First-principles data

Calculations on NaPb3 (Pm-3m) with MACE-MPA-0 (machine-learned potential) yield a polycrystalline P-wave velocity of 2.351 km/s, a speed of sound (shear waves, polycrystal) of 1.163 km/s and a Debye temperature derived from elastic moduli of 125.3 K.
Calculations on PdTe2 (palladium ditelluride) (Pa-3) with MACE-MPA-0 (machine-learned potential) yield a polycrystalline P-wave velocity of 3.307 km/s, a speed of sound (shear waves, polycrystal) of 1.685 km/s and a Debye temperature derived from elastic moduli of 192.1 K. As measured, PdTe2 (trigonal CdI2 type, P-3m1) has a Debye temperature of 202 K (single crystal, calorimetric, thermal relaxation calorimetry).
With EAM (force field), we obtain for Mo2Al (Fm-3m) a polycrystalline P-wave velocity of 5.407 km/s, a speed of sound (shear waves, polycrystal) of 2.182 km/s and a Debye temperature derived from elastic moduli of 277.5 K.
Calculations on the Os-Pb compound OsPb (P213) with r²SCAN yield a polycrystalline P-wave velocity of 3.433 km/s, a speed of sound (shear waves, polycrystal) of 1.605 km/s and a Debye temperature derived from elastic moduli of 201.4 K.
With GGA-PBEsol, we obtain for Ca3PbS (calcium lead sulfide) (Pm-3m) (at 1 GPa) (remark: doubtful: differences from other cells or methods may come from unequal k-meshes, smearings or other settings) a polycrystalline P-wave velocity of 4.511 km/s, a speed of sound (shear waves, polycrystal) of 2.700 km/s and a Debye temperature derived from elastic moduli of 290.8 K.
With GFN1-xTB (tight binding), we obtain for Ti4GeC3 (P-43m) a polycrystalline P-wave velocity of 5.744 km/s, a speed of sound (shear waves, polycrystal) of 2.315 km/s and a Debye temperature derived from elastic moduli of 316.5 K.
With GGA-PBE, we obtain for SnGe (P63/mmc) a polycrystalline P-wave velocity of 3.239 km/s, a speed of sound (shear waves, polycrystal) of 1.517 km/s and a Debye temperature derived from elastic moduli of 173.5 K.
With GGA-PBEsol, we obtain for YSb (yttrium monoantimonide) (P63/mmc) a polycrystalline P-wave velocity of 4.362 km/s, a speed of sound (shear waves, polycrystal) of 2.491 km/s and a Debye temperature derived from elastic moduli of 266.5 K.
With MACE-MPA-0 (machine-learned potential), we obtain for cubic perovskite magnesium titanium trioxide a polycrystalline P-wave velocity of 8.786 km/s, a speed of sound (shear waves, polycrystal) of 4.596 km/s and a Debye temperature derived from elastic moduli of 680.4 K. When MgTiO3 (R-3) is measured, the Debye temperature is 687 K (from elastic constants, from the density and sound velocities measured by Liebermann). When MgTiO3 (ilmenite structure, R-3) is measured, the longitudinal speed of sound is 8.38 km/s (polycrystal) and the transverse speed of sound is 4.49 km/s (polycrystal).
With rev-vdW-DF2, we obtain for the La-Pb compound LaPb3 (Pm-3m) a polycrystalline P-wave velocity of 2.609 km/s, a speed of sound (shear waves, polycrystal) of 1.291 km/s and a Debye temperature derived from elastic moduli of 136.8 K.
Calculations on NaLuZr2O6 (sodium lutetium zirconium oxide) (Fm-3m) with MACE-MPA-0 (machine-learned potential) yield a polycrystalline P-wave velocity of 6.779 km/s, a speed of sound (shear waves, polycrystal) of 3.484 km/s and a Debye temperature derived from elastic moduli of 480.7 K.
With MACE-MPA-0 (machine-learned potential), we obtain for the Mo-Ru-Al compound MoRu2Al (Fm-3m) a polycrystalline P-wave velocity of 6.243 km/s, a speed of sound (shear waves, polycrystal) of 2.769 km/s and a Debye temperature derived from elastic moduli of 383.4 K.
Calculations on Zr3Al (Pm-3n) (on the lattice of Nb3Al) with r²SCAN yield a polycrystalline P-wave velocity of 6.426 km/s, a speed of sound (shear waves, polycrystal) of 3.226 km/s and a Debye temperature derived from elastic moduli of 415.5 K.
With MACE-MPA-0 (machine-learned potential), we obtain for fcc palladium a polycrystalline P-wave velocity of 4.215 km/s, a speed of sound (shear waves, polycrystal) of 2.016 km/s and a Debye temperature derived from elastic moduli of 270.6 K. In experiments on it, the longitudinal speed of sound is 4.68 km/s (polycrystal), the transverse speed of sound is 2.005 km/s (cubic, 0 K) and the Debye temperature is 275 K (fcc, calorimetric, approximate).
Calculations on CuAu-type InGaAs2 with r²SCAN yield a polycrystalline P-wave velocity of 4.542 km/s, a speed of sound (shear waves, polycrystal) of 2.579 km/s and a Debye temperature derived from elastic moduli of 289.9 K.
With CHGNet 0.3.0 (machine-learned potential), we obtain for B2 RuV (Pm-3m) a polycrystalline P-wave velocity of 4.806 km/s, a speed of sound (shear waves, polycrystal) of 1.475 km/s and a Debye temperature derived from elastic moduli of 209.2 K.